* Y5RuIr4 (space group P4/mmm), (110) surface, 4.8 Å film: r2SCAN+SOC (remark: doubtful) density of states within about 0.2 eV of the Fermi level 0.503 states/eV per atom
* InAl3PAs3 (space group R3m), (11-20) surface, 4.1 Å film: PBEsol calculated band gap 1.8 eV
* MnCo2Al (space group Fm-3m), vanadium substitutional on Mn, 1 of 8 replaced: r2SCAN (remark: doubtful) density of states within about 0.4 eV of the Fermi level 0.607 states/eV per atom, spin polarisation near the Fermi level 30.79 %, net spin moment of the cell 30.49 μB, largest spin moment on one atom 3.032 μB
* KMnSb (space group P4/nmm), (100) surface, 9.1 Å film: PBEsol (remark: not the ground state) mean distance to the nearest neighbour 2.857 Å, distance between the film's outermost nuclei 7.448 Å, shortest distance between two atoms 2.560 Å
* (110) CrB-type YGe surface, t_film = 11.8 Å: HSE12s+SOC work function 2.4 eV
* (110) La2AuGe surface (space group P4/mmm), t_film = 7.7 Å: MACE-MPA-0 (machine-learned potential) surface energy 0.7 J/m²
* HfPtNiIn, (110) surface slab, around 9 angstroms thick, outermost indium swapped out for tin: optB88-vdW density of states within about 0.2 eV of the Fermi level 0.662 states/eV per atom
* Ba2PtPd (space group P21/m), (010) surface, 9.2 Å film: r2SCAN surface energy 0.7 J/m²
* CaInAlF6 (space group P312), neutral H_i defect, 27-atom supercell, elemental reference states: AM05 (remark: doubtful: it includes the strain energy of another functional's geometry) formation energy 1.7 eV
* (10-10) CdGa2HfO6 surface (space group P-3m1), t_film = 8.9 Å: HSEsol ionization energy 6.6 eV
* Ge4Si5C3 (space group P3m1), Bi substituting for Ge (site 1 of 4), 1 in 12: PET-MAD-S 1.6 (machine-learned potential) substitution energy 1.6 eV
* (110) MgScCu2 surface (space group Fm-3m), t_film = 8.9 Å: TM (remark: doubtful: it includes the strain energy of another functional's geometry) surface energy 1.5 J/m²
* VP2O7 (space group P1), S_O defect (site 2 of 4), 1 of 28 replaced: TASK net spin moment of the cell 4 μB, largest spin moment on one atom 1.164 μB
* Ga3Al3PAs5 (space group Pmm2), neutral Ga-on-As antisite (next to 4 Al), 24-atom cell, from the pure elements: r2SCAN formation energy 3.3 eV
* RuCo2CuAl4 (space group C2/m), Ir_Co defect, 1 of 8 replaced: r2SCAN+rVV10 density of states within about 0.4 eV of the Fermi level 0.341 states/eV per atom
* CuSO3 (space group C2/m), neutral Cu_i defect, 30-atom supercell, elemental reference states: HSE06+D3(BJ) (remark: doubtful: it includes the strain energy of another functional's geometry) formation energy 1.7 eV
* AlPSiS (space group P3m1), two-dimensional structure, number of layers: 2: HLE16 (remark: doubtful) ionization energy 7.6 eV
* Sr7H12Br2 (space group P-6), I substituting for Br (15-fold site), 1 in 6: HSE06 calculated widest gap near the Fermi level 4.718 eV, calculated gap between filled and empty levels 4.718 eV
* MgZn3W4N8 (space group C2/m): PET-OMAD-S (machine-learned potential) bulk modulus 267 GPa
* Cu2B2SSe3 (space group C2), P_S defect, 1 of 4 replaced: r2SCAN (remark: doubtful: the moment doesn't fit the electron count, so bands are partly filled on this k-mesh) calculated widest gap near the Fermi level 1.396 eV, calculated gap between filled and empty levels 0.000 eV
* Pt4Ag (space group C2/m): TM density of states within about 0.2 eV of the Fermi level 1.395 states/eV per atom
* Hf6VCN6 (space group I4/mmm): PBEsol density of states within about 0.4 eV of the Fermi level 0.376 states/eV per atom, shear modulus (Hill average) 169.8 GPa, Young's modulus (Hill average) 423.6 GPa, elastic constant C11 523.6 GPa, elastic constant C12 223.9 GPa, elastic constant C13 123.0 GPa
* (10-10) BaPd2Ga surface (space group P63/mmc), t_film = 7.6 Å: LDA (remark: doubtful) density of states within about 0.2 eV of the Fermi level 0.653 states/eV per atom
* CaYSn2 (space group P4/mmm), La substituting for Y, 10% La: r2SCAN+SOC density of states within about 0.4 eV of the Fermi level 0.574 states/eV per atom
* (110) VW3Cr4 surface (space group P4/mmm), t_film = 6.3 Å: PBEsol density of states within about 0.2 eV of the Fermi level 1.206 states/eV per atom
* (10-10) RhCo3Pt2 surface (space group P-3m1), t_film = 4.6 Å: PBEsol magnetic moment 1.3 μB per atom
* Ba2MgAg7 (space group P-4m2): optPBE-vdW density of states within about 0.4 eV of the Fermi level 0.392 states/eV per atom
* MnAg8Cu2 (space group C2/m): vdW-DF2 magnetic moment 0.4 μB per atom
* (110) Rh3Cu7 surface (space group C2/m), t_film = 7.0 Å: PBEsol work function 4.8 eV
* ZnPS3 (space group P-1), two-dimensional structure, number of layers: 2: r2SCAN+D3(BJ) (remark: doubtful) hole mass (harmonic mean over directions) 1.255 m_e
* BiInO3 (space group Pna21): r2SCAN+D3(BJ) volume 14 Å³ per atom; vs measured: volume 13.99 Å³/atom (diffraction)
* MgYAu2Zn2 (space group P-3m1), Ga_Zn defect, 1 of 12 replaced: r2SCAN substitution energy -0.2 eV